Computed values

GFN1-xTB (tight binding) run on ordered Sn0.5Ge0.25Si0.25 in P3m1, trigonal, (0001) plane strained biaxially by +0.75% finished: strain energy = 1.008 meV/atom, avg. in-plane stress (+ = tension) = 0.788 GPa
DFT-PBE run on indium metal in Im-3m, cubic finished: DOS within ~0.2 eV of E_F = 0.484 states/eV per atom, mean magnitude of the group velocity on the Fermi surface = 14.20 10⁵ m/s, single-crystal elastic constant C11 = 33.32 GPa, single-crystal elastic constant C12 = 33.87 GPa, single-crystal elastic constant C44 = 9.34 GPa
MACE-MPA-0 (machine-learned potential) run on cadmium diiodide, two-dimensional (2D) nanosheet, +4% in-plane biaxial strain finished: strain energy = 14.58 meV/atom, average in-plane stress σ_2D (+ tensile, − compressive) = 0.999 N/m
r2SCAN+rVV10 run on Sn3Si4C3Ge4 in R3m, rhombohedral, pressure: 4 GPa finished: cell parameter a = 3.238 Å, lattice parameter c = 79.99 Å, density ρ = 5.451 g/cm³, average nearest-neighbor distance ⟨d_NN⟩ = 2.189 Å, shortest Ge nearest-neighbour distance = 2.325 Å, largest Ge–ligand distance in the first coordination shell = 2.660 Å
DFT-PBE run on ordered Cd0.6Mg0.2Zn0.2Se0.2Te0.8 in C222, orthorhombic finished: theoretical E_g^dir = 0.875 eV
DFT-PBEsol run on Pb4SSe2Te in Pmm2 finished: theoretical energy gap = 0.00 eV
DFT-r2SCAN run on layered hexagonal aluminium nitride in P63/mmc, hexagonal, input structure in space group P63/mmc finished: theoretical energy gap = 4.02 eV [observed: AlN (2H, P63mc): band gap 6.2 eV (300 K)]
Tersoff (force field) run on silicon(IV) oxide in Imma, orthorhombic, (100) plane strained biaxially by +1.6% finished: frequency of the lowest Γ-point optical mode (negative values denote imaginary frequencies) = -177.5 1/cm
DFT-PBE run on Ag2FI in R-3m, rhombohedral finished: volume per atom = 20.7 Å³/atom
PBE+D3(BJ) run on Ge2S2SeTe in P3m1 finished: volume per atom = 21.8 Å³/atom
DFT (LDA) run on Co6TiSiGe5 in P6mm, hexagonal finished: DOS within ~0.4 eV of E_F = 0.771 states/eV per atom, largest atomic spin magnetic moment = 0.003 Bohr magnetons
DFT-r2SCAN run on TiMoN2 in P-6m2, hexagonal finished: volume per atom = 9.8 Å³/atom
DFT-PBEsol run on t-zirconium(IV) oxide, (001) plane strained biaxially by -2.4% finished: strain perpendicular to the (001) plane = 1.185 %
CHGNet 0.3.0 (machine-learned potential) run on ordered Cs0.25K0.75Cl in Pm-3m, cubic, (001) plane strained biaxially by -1.6% (remark: without LO-TO splitting) finished: highest phonon wavenumber at q = 0 (without LO–TO splitting) = 160 1/cm
GW (G0W0 from PBE) run on ordered Ba0.5Sr0.5Hf0.5Ti0.5O3 in Pmmm, orthorhombic finished: theoretical energy gap = 3.97 eV
LDA (VWN) run on Ca2Bi2Se5 in P-3m1, trigonal, lattice fixed to that of Pb2Bi2Se5 finished: directional harmonic mean hole mass ⟨1/m_h*⟩⁻¹ = 0.628 mₑ
DFT-PBEsol run on In7P4As3 in Cm, monoclinic, (001) plane strained biaxially by +1.2% finished: volume per atom = 26.8 Å³/atom
SevenNet-0 (machine-learned potential) run on Mo2NbN3 in P-6, hexagonal (remark: without LO-TO splitting) finished: highest phonon wavenumber at q = 0 (without LO–TO splitting) = 577 1/cm
DFT-PBE run on Cs5LiSe3 in P-62m, hexagonal, pressure: 2 GPa finished: theoretical energy gap = 1.33 eV
DFT-PBE run on Ba3ZrSn2O9 in P4/mmm, +1.2% biaxial strain in the (001) plane finished: volume per atom = 15.0 Å³/atom
DFT-PBEsol run on Sc5Y2N7 in C2/m, monoclinic finished: density ρ = 4.910 g/cm³, average nearest-neighbor distance ⟨d_NN⟩ = 2.248 Å, cell parameter a = 14.17 Å, b = 3.240 Å, lattice parameter c = 7.962 Å, ∠(a, c) of the conventional cell = 112.1 °
DFT-PBE run on ordered Zn0.5Hg0.5S0.5Te0.25Se0.25 in Pm, monoclinic, (001) plane strained biaxially by -0.5% finished: volume per atom = 26.6 Å³/atom
DFT-PBE run on SrSc2TiO6 in R32 (remark: doubtful) finished: directional harmonic mean hole mass ⟨1/m_h*⟩⁻¹ = 1.667 mₑ
DFT-PBEsol run on GaAlN2 in P3m1 finished: frequency of the lowest Γ-point optical mode (negative values denote imaginary frequencies) = 181.0 1/cm, mean clamped-ion dielectric constant = 5.152, zero-frequency electronic refractive index (directional average) = 2.270, Δn (n_e − n_o) = 0.040 [observed: Al0.5Ga0.5N (alloy, P63mc): electronic permittivity 4.4 (film, in the basal plane, infrared ellipsometry)]
r2SCAN+SOC run on MgLi3 in P63/mmc, hexagonal finished: volume per atom = 20.5 Å³/atom
DFT-PBEsol run on La4Zr3O12 in R-3 finished: volume per atom = 13.5 Å³/atom
LAK run on PbZn5S3Se3 in Cm (remark: doubtful: it includes the strain energy of another functional's geometry) finished: E_form = -0.86 eV per atom
HSE06@PBE run on tungsten(IV) telluride, two-dimensional (2D) nanosheet finished: theoretical energy gap = 1.74 eV
DFT-PBE run on Heusler FeCo2Si, (001) plane strained biaxially by +1% finished: theoretical energy gap = 0.00 eV
optB88-vdW run on Al3P3N8 in R-3m, rhombohedral finished: theoretical E_g^dir = 0.590 eV
DFT-PBEsol run on ordered In0.6Al0.2Ga0.2As in Cm, monoclinic, +1% uniaxial deformation along [010] finished: volume per atom = 26.0 Å³/atom
EAM (force field) run on PtCu2Al in R-3m (remark: doubtful: it relaxed to a cell whose proportions differ from the given one's by over 8%) finished: volume per atom = 13.4 Å³/atom